Simulation summary

Formula; Symmetry; Case; Theory; Remark; Result; experiment
CdHgPF; P-6m2; -; PW91; -; D(E) averaged from about 0.2 eV below to about 0.2 eV above EF 0.131 states/eV per atom; -
zircon-type ScPO4; No. 141; +1% biaxial (001) strain at constant perpendicular cell length; LDA; -; calculated minimum direct band gap 4.915 eV; -
trigonal RhCo2Ni; No. 156; -; r2SCAN; -; "D(E) averaged from about 0.2 eV below to about 0.2 eV above EF 0.830 states/eV per atom; average vF 3.515 10⁵ m/s; spin polarization P close to the Fermi level -60.74 %; largest atomic spin magnetic moment 1.977 Bohr magnetons"; -
LiBeP; P4/nmm; -; PET-OMAD-S (machine-learned potential); -; atomic volume 12.8 Å3/atom; volume = 13.15 Å³/atom (diffraction)
tetragonal Al4Bi2AsSb; No. 111; -; PET-OMAD-S (machine-learned potential); -; "GH 24.80 GPa; aggregate Young's modulus Y (VRH) 63.54 GPa; elastic stiffness constant C11 70.81 GPa; elastic stiffness constant C12 36.60 GPa; elastic stiffness constant C13 37.19 GPa; elastic stiffness constant C33 71.89 GPa"; -
monoclinic Zr4GeSb7; No. 6; -; PBEsol; -; atomic volume 22.8 Å3/atom; -
hexagonal NbPBr; No. 187; biaxial ε∥ = -0.75%, (0001) plane; PBE+D3(BJ); doubtful; D(E) averaged from about 0.2 eV below to about 0.2 eV above EF 0.389 states/eV per atom; -
monoclinic BaSrSb4O12; No. 10; -; PBEsol; -; "d_min(Sb–first shell) 1.996 angstrom; longest center-to-vertex distance in the Sb coordination polyhedron 2.020 angstrom"; -
tetragonal Al4P2AsSb; No. 111; -; PBE; -; lowest zone-center optical phonon frequency (negative if imaginary) 86.98 1/cm; -
BaSrZrSnO6; F-43m; -; PBE; doubtful; hole conductivity effective mass (directional harmonic mean) 1.202 mₑ; -
tetragonal Ba2LaCu3O6; No. 123; -; PBEsol; -; atomic volume 15.1 Å3/atom; -
trigonal HfZrSe4; No. 164; biaxial ε∥ = +2.25%, (0001) plane; PET-OMat-S+D3(BJ) (machine-learned potential); -; atomic volume 25.1 Å3/atom; -